Na<sub>2</sub>CaNI [P4/mmm, tetragonal] | PET-OMat-S (machine-learned potential) | V/N 23.4 Å³ per atom
SnSi2C3 [P3m1] | r2SCAN+rVV10 | V/N 12.6 Å³ per atom
Ba<sub>2</sub>Mn<sub>2</sub>OSe<sub>2</sub>F<sub>2</sub> [I4/mmm, tetragonal], magnetic ordering: ferromagnetic | GGA-PBE | V/N 20.6 Å³ per atom
Hg<sub>2</sub>TeO<sub>3</sub> [Pma2, orthorhombic], under 1.5 GPa pressure | MACE-MPA-0+D3(BJ) (machine-learned potential) (remark: doubtful) | V/N 17.6 Å³ per atom; vs lab value: Hg2TeO3 (Pma2) at ambient pressure: volume 19.69 Å³/atom (diffraction)
Si [C2/m, monoclinic], biaxially strained by -0.8% in the (001) plane | modified Tersoff (force field) | V/N 20.7 Å³ per atom; vs lab value: unstrained Si (Fd-3m): volume 20.02 Å³/atom (298 K, diffraction)
spinel CdAl2S4 [Fd-3m] | GGA-PBEsol | V/N 19.2 Å³ per atom; vs lab value: CdAl2S4 (I-4): volume 22.82 Å³/atom (diffraction)
MnFeNi<sub>2</sub> [Pmmm, orthorhombic] | PET-OMat-S (machine-learned potential) (remark: doubtful: it relaxed to a cell whose proportions differ from the given one's by over 8%) | V/N 11.7 Å³ per atom
VSn<sub>3</sub>S<sub>6</sub>Se<sub>2</sub> [P2/m, monoclinic], biaxially strained by +1.6% in the (001) plane | PBE+D3(BJ) | V/N 22.2 Å³ per atom
ordered Ga<sub>1.5</sub>Al<sub>0.5</sub>O<sub>3</sub> [R3, rhombohedral], biaxially strained by +3% in the (0001) plane | GGA-PBE | V/N 10.2 Å³ per atom
Ag<sub>3</sub>In<sub>3</sub>SnSb [Pmm2, orthorhombic] | MACE-MPA-0 (machine-learned potential) | V/N 24.3 Å³ per atom
Hg5S3Se2 [R-3m] | GGA-PBEsol | V/N 21.4 Å³ per atom
KBiO<sub>2</sub> [R-3m, rhombohedral] | MACE-MPA-0 (machine-learned potential) | V/N 18.2 Å³ per atom; vs lab value: KBiO2 (C2/c): volume 18.92 Å³/atom (diffraction)
trigonal Te [P3<sub>2</sub>21, trigonal] | PBE+D3(BJ) | V/N 32.1 Å³ per atom; vs lab value: volume 33.94 Å³/atom (diffraction)
SrSnHf<sub>2</sub>O<sub>6</sub> [P4/mmm, tetragonal] | MACE-MPA-0 (machine-learned potential) | V/N 14.2 Å³ per atom
ZrSi<sub>5</sub>N<sub>8</sub> [Pm, monoclinic] | GFN1-xTB (tight binding) | V/N 12.0 Å³ per atom
Hg3P2 [Ia-3] | MACE-MPA-0 (machine-learned potential) | V/N 25.4 Å³ per atom
ordered PbZr<sub>0.5</sub>Ti<sub>0.5</sub>O<sub>3</sub> [P4/mmm, tetragonal] | r²SCAN | V/N 13.3 Å³ per atom
Zr<sub>3</sub>Si<sub>3</sub>N<sub>8</sub> [R3, rhombohedral] | GGA-PBE | V/N 12.0 Å³ per atom
CoRu [P6<sub>3</sub>/mmc, hexagonal] | MACE-MPA-0 (machine-learned potential) | V/N 12.5 Å³ per atom
Zr3Ag3Hg2 [Pmm2] | GGA-PBEsol | V/N 19.5 Å³ per atom
Mg2SSe [R-3m] | SevenNet-0 (machine-learned potential) | V/N 19.4 Å³ per atom
AlCu [P-6m2, hexagonal], +2% [1-100] uniaxial strain | MACE-MPA-0 (machine-learned potential) | V/N 13.6 Å³ per atom; vs lab value: unstrained AlCu (C2/m): volume 14.03 Å³/atom (diffraction)
hexagonal-diamond Ge [P63/mmc], +2.4% biaxial strain in the (0001) plane | DFT-LDA | V/N 22.7 Å³ per atom; vs lab value: unstrained Ge (Fd-3m): volume 22.63 Å³/atom (diffraction)
La2NiIn5Ga5 [I-4m2], +0.8% biaxial strain in the (001) plane | SevenNet-0 (machine-learned potential) | V/N 23.9 Å³ per atom